Crystal  Symmetry  System  Method  Remark  Result  experimental value
monoclinic Zn2GaAl3O8  Cm  -1.5% biaxial strain parallel to (010)  DFT (LDA)  -  cell parameter a 16.70 angstrom; lattice constant b 3.116 angstrom; lattice constant c 5.230 angstrom; theoretical density 5.025 g/cm3; mean NN distance 1.872 angstrom; shortest Ga–neighbor distance in the first coordination shell 1.800 angstrom  -
rhombohedral Li2Sn2C3  R3m  4 GPa  PBE+D3  -  theoretical bandgap energy 0.00 eV  -
L1₂-ordered Pt3Ag  -  (110) in-plane biaxial strain of +1.5%, no out-of-plane cell relaxation  EAM (force field)  without LO-TO splitting  highest Γ-point phonon frequency 180 cm-1  -
trigonal HfZr2O6  P-3m1  -  MACE-MPA-0 (machine-learned potential)  -  atomic volume 11.3 Å3/atom  -
half-Heusler VFeSb  -  -  MACE-MPA-0+D3(BJ) (machine-learned potential)  -  softest optical mode frequency at q = 0 (negative if unstable) 198.8 cm-1  -
CdHgTe2  P-6m2  started as P-6m2  DFT-PBEsol  -  atomic volume 33.1 Å3/atom  -
triclinic Cd2SSe  P1  -  DFT-r2SCAN  -  cell parameter a 4.255 angstrom; lattice constant b 7.367 angstrom; lattice constant c 8.128 angstrom; theoretical density 5.136 g/cm3; mean NN distance 2.579 angstrom  -
trigonal Ge2ScGaS5  P3m1  8 GPa  rev-vdW-DF2  -  volumetric change -10.71 %  -
orthorhombic W2HfVS8  Pmm2  -  PBE+D3(BJ)  -  heat of formation -1.01 eV atom⁻¹  -
tetragonal bismuth oxyselenide  I4/mmm  -  r2SCAN+rVV10  -  atomic volume 18.3 Å3/atom  volume = 18.49 Å³/atom (diffraction)
tetragonal LaAuSb2  P4/nmm  -  DFT-PBEsol  -  incompressibility 75 GPa  -
rhombohedral magnesium germanium nitride  R3m  -  DFT-PBE  without LO-TO splitting  highest Γ-point phonon frequency 794 cm-1  -
tetragonal KEuHfNbO6  P4/nmm  -  HSEsol  -  largest on-site spin moment 6.847 μB  -
trigonal InAlN2  P3m1  -  DFT (LDA)  -  softest optical mode frequency at q = 0 (negative if unstable) 144.6 cm-1  -
hexagonal WMoS2Se2  P-6m2  +1% biaxial strain parallel to (0001)  PET-OMAD-S+D3(BJ) (machine-learned potential)  -  ΔE vs. the undeformed cell 2.937 meV atom⁻¹; average in-plane stress (σxx + σyy)/2 (tensile > 0) 2.647 GPa  -
GeSb2SeTe3  -  ultrathin sheet, uniaxial strain of +1.2% in the sheet plane, transverse to the shortest primitive vector  PBE0@PBE  -  theoretical smallest valence-to-conduction band gap at the same k-point 1.477 eV  -
cubic PbTiO3  Pm-3m  at 7.5 GPa  DFT-PBE  without LO-TO splitting  highest Γ-point phonon frequency 502 cm-1  PbTiO3 (tetragonal, P4mm) at ambient pressure: highest zone-centre phonon = 794 cm⁻¹ (single crystal, A1(LO3) mode, Raman)
cubic LiAg2Ga  Fm-3m  -  PBE+D3  -  atomic volume 15.4 Å3/atom  -
MoW3O8  -  ultrathin sheet  DFT-PBEsol  -  ionization energy 6.42 eV  -
tetragonal RuNiAl2  P4/mmm  +3.6% strain applied along the [001] axis  DFT-PBEsol  -  atomic volume 12.7 Å3/atom  -
carbon  -  ultrathin sheet, εyy = +1%, other strain components zero, y in-plane and ⊥ shortest lattice vector  DFT-PBE  -  separation of the outermost nuclei along the surface normal 0.000 angstrom  -
hexagonal InGa2As3  P63mc  -  DFT-PBEsol  -  theoretical density 5.402 g/cm3; mean NN distance 2.485 angstrom; cell parameter a 4.090 angstrom; lattice constant c 20.33 angstrom; mean As-site bond distance (CN = 4) 2.518 angstrom  -
RuNiCl6  -  sheet  DFT-PBEsol  -  cell parameter a 5.880 angstrom; mean NN distance 2.277 angstrom; separation of the outermost nuclei along the surface normal 2.530 angstrom  -
orthorhombic iron diantimonide  Pnnm  -  DFT-PBEsol  doubtful  electronic DOS in a window of about ±0.2 eV centered on the Fermi energy 0.450 states/eV per atom  -